DFT results

With TPSS, we obtain for Be5Pd (F-43m) a volume of 8.9 Å³ per atom.
With EAM (force field), we obtain for Ta2FeMo2Ni (C2/m) a volume of 15.2 Å³ per atom.
With WC, we obtain for cubic dicalcium silicide a volume of 29.8 Å³ per atom.
With r2SCAN+D3(BJ)-ATM, we obtain for ordered In0.4Ga0.2Al0.4P (R3m) a volume of 22.3 Å³ per atom.
Calculations on PtSSe (C2/m) (+1.2% equibiaxial strain in (100)) with PET-OMat-S+D3(BJ) (machine-learned potential) yield a volume of 20.7 Å³ per atom.
Calculations on LaPdZn2Al (Imm2) with DFT (r2SCAN) yield a volume of 19.7 Å³ per atom.
Calculations on TaRhCoZn (I-4m2) (at 10 GPa) with DFT (r2SCAN) yield a volume of 13.1 Å³ per atom.
Calculations on ditungsten boride (I4/mcm) (+1.5% axial strain in the [100] direction) with DFT (r2SCAN) yield a volume of 12.3 Å³ per atom. Measurements on unstrained W2B (I4/mcm) find a volume of 12.26 Å³/atom (diffraction).
Calculations on ordered AlP0.25Sb0.75 (I-42m) with DFT-PBEsol yield a volume of 26.7 Å³ per atom.
With DFT-PBEsol, we obtain for MgCd2S3 (P-3m1) a volume of 19.0 Å³ per atom.
Calculations on Y6CN2O3 (C2/m) with BLYP yield a volume of 15.3 Å³ per atom.
With r2SCAN+rVV10, we obtain for YCu2Ag2Zn2 (Imm2) a volume of 16.0 Å³ per atom.
Calculations on SnPb2SiO8 (Cmmm) with DFT (r2SCAN) yield a volume of 11.9 Å³ per atom.
With r2SCAN+SOC, we obtain for hafnium diphosphide (P6/mmm) a volume of 16.0 Å³ per atom.
Calculations on Fe8CoNi3 (C2/m) with HSE12s (remark: doubtful) yield a volume of 12.7 Å³ per atom.
Calculations on BaRu2O6 (P-31m) with LAK yield a volume of 15.1 Å³ per atom.